the Pd-Au-In compound PdAuIn2 in P-3m1, No. 164 was studied in DFT-PBEsol (remark: without LO-TO splitting), where its ω_max(Γ) equals 197 cm-1.
Within DFT-PBEsol, tetragonal scheelite VBiO4 (biaxially strained by -2% in the (001) plane) (remark: without LO-TO splitting) is found to have an ω_max(Γ) of 824 cm-1. Experimentally, unstrained VBiO4 (monoclinic, C2/c) has a highest zone-centre phonon of 825 cm⁻¹ (powder, Raman spectroscopy).
Rb2SeBr4 in I4/mmm, No. 139 (biaxially strained by +2% in the (110) plane) was studied in SG4 (remark: without LO-TO splitting), where its ω_max(Γ) equals 183 cm-1.
the Ba-Ni-In compound Ba2Ni2In in R-3m, No. 166 (under 4 GPa) was studied in DFT-PBEsol (remark: without LO-TO splitting), where its ω_max(Γ) equals 250 cm-1.
ordered Cd0.25Hg0.25Zn0.5S in I-4, No. 82 (at the lattice parameters of CdHgZn2Se4) was studied in Stillinger-Weber (force field) (remark: without LO-TO splitting), where its ω_max(Γ) equals 397 cm-1.
Within DFT-PBEsol, AgAlO2 in P63/mmc (+0.75% uniaxial strain along [1-100]) (remark: without LO-TO splitting) is found to have an ω_max(Γ) of 779 cm-1. Experiment gives unstrained AgAlO2 (3-layer polytype, R-3m) a highest zone-centre phonon of 711 cm⁻¹ (powder, Raman).
Within SOGGA, CsRb2YI6 in R3 (remark: without LO-TO splitting) is found to have an ω_max(Γ) of 159 cm-1.
Within PET-OMat-S (machine-learned potential), ordered TiPtGe0.75Si0.25 in Pmm2, No. 25 (remark: without LO-TO splitting) is found to have an ω_max(Γ) of 327 cm-1.
ordered Ga0.5Al0.5N in P4/mmm, No. 123 (under 3 GPa) was studied in WC (remark: without LO-TO splitting), where its ω_max(Γ) equals 670 cm-1.
SnCdAu2S3Se in Cm, No. 8 (at the lattice parameters of Ag2CdSnS3Se) was studied in DFT-PBEsol (remark: without LO-TO splitting), where its ω_max(Γ) equals 336 cm-1.
Within DFT-r2SCAN, D022 TiAl3 in I4/mmm (remark: without LO-TO splitting) is found to have an ω_max(Γ) of 361 cm-1.
InB3N2Sb2 in P-4m2 was studied in PET-MAD-S 1.6 (machine-learned potential) (remark: without LO-TO splitting), where its ω_max(Γ) equals 710 cm-1.
BaZnBO3F in P-6 (+3% biaxial strain in the (11-20) plane, other dimensions held) was studied in DFT-r2SCAN (remark: without LO-TO splitting), where its ω_max(Γ) equals 1218 cm-1.
ordered Si0.5Ge0.125Sn0.375 in Pmm2, No. 25 was studied in MACE-MPA-0 (machine-learned potential) (remark: without LO-TO splitting), where its ω_max(Γ) equals 376 cm-1.
the Ta-Li compound Ta2Li in P21/m, No. 11 (at the lattice parameters of Ta2Cu) was studied in MACE-MPA-0 (machine-learned potential) (remark: without LO-TO splitting), where its ω_max(Γ) equals 415 cm-1.
Within MACE-MPA-0 (machine-learned potential), Pb3CdSn2Se6 (lead cadmium tin selenide) in Amm2, No. 38 (remark: without LO-TO splitting) is found to have an ω_max(Γ) of 143 cm-1.
Within DFT-r2SCAN, Hg4Cd2STe5 in P3m1, No. 156 (remark: without LO-TO splitting) is found to have an ω_max(Γ) of 262 cm-1.
Within GAM, CdCaAsH in P63mc, No. 186 (uniaxial [11-20] strain of +1.5%, laterally clamped) (remark: without LO-TO splitting) is found to have an ω_max(Γ) of 1197 cm-1.
the Ba-Pt-Zn compound BaPt2Zn2 in I4/mmm, No. 139 ([100], [001] shear strain component = +1.12%) was studied in DFT-PBEsol (remark: without LO-TO splitting), where its ω_max(Γ) equals 174 cm-1.
ordered In0.2Ga0.6Al0.2As in Imm2, No. 44 was studied in DFT-PBEsol (remark: without LO-TO splitting), where its ω_max(Γ) equals 368 cm-1.
Within CHGNet 0.3.0 (machine-learned potential), Mg2ScSn in P4/mmm (+2.4% biaxial strain in the (001) plane, other dimensions held) (remark: without LO-TO splitting) is found to have an ω_max(Γ) of 135 cm-1.
BaGeAs in P-6m2, No. 187 was studied in PET-MAD-S 1.6 (machine-learned potential) (remark: without LO-TO splitting), where its ω_max(Γ) equals 144 cm-1.
Within DFT-r2SCAN, CdBe3Te4 (cadmium beryllium telluride) in R3m, No. 160 (remark: without LO-TO splitting) is found to have an ω_max(Γ) of 494 cm-1.
GaGe2Sb in I-42d, No. 122 (under 4.5 GPa) was studied in DFT-PBEsol (remark: without LO-TO splitting), where its ω_max(Γ) equals 297 cm-1.
Ag3PS4 in P-43m (+1.5% biaxial strain in the (111) plane, other dimensions held) was studied in SOGGA11 (remark: without LO-TO splitting), where its ω_max(Γ) equals 433 cm-1.
Within SevenNet-0 (machine-learned potential), the Pd-Au-Sn compound Pd4AuSn in C2/m, No. 12 (+1.5% strain applied along the [001] axis) (remark: without LO-TO splitting) is found to have an ω_max(Γ) of 156 cm-1.
FeCo2AlC (iron cobalt aluminum carbide) in P4/mmm, No. 123 (biaxially strained by -1% in the (100) plane) was studied in MACE-MPA-0 (machine-learned potential) (remark: without LO-TO splitting), where its ω_max(Γ) equals 629 cm-1.
Within DFT-PBEsol, chalcopyrite GaCuS2 in I-42d, No. 122 (biaxially strained by +0.75% in the (001) plane) (remark: without LO-TO splitting) is found to have an ω_max(Γ) of 353 cm-1. Experiment gives unstrained GaCuS2 (chalcopyrite, I-42d) a highest zone-centre phonon of 372 cm⁻¹ (Raman spectroscopy).
Within DFT-r2SCAN, La6LuScO2 (lanthanum lutetium scandium oxide) in Fm-3m, No. 225 (+1% biaxial (001) strain at constant perpendicular cell length) (remark: without LO-TO splitting) is found to have an ω_max(Γ) of 301 cm-1.
ordered AlP0.8As0.2 in I-4, No. 82 was studied in DFT-r2SCAN (remark: without LO-TO splitting), where its ω_max(Γ) equals 435 cm-1.
Within DFT-r2SCAN, TiNa2TeO6 in R3, No. 146 (biaxially strained by -0.8% in the (0001) plane) (remark: without LO-TO splitting) is found to have an ω_max(Γ) of 709 cm-1.
ordered HgS0.25Se0.25Te0.5 in I-42m, No. 121 (-1.2% strain applied along the [110] axis) was studied in Stillinger-Weber (force field) (remark: without LO-TO splitting), where its ω_max(Γ) equals 326 cm-1.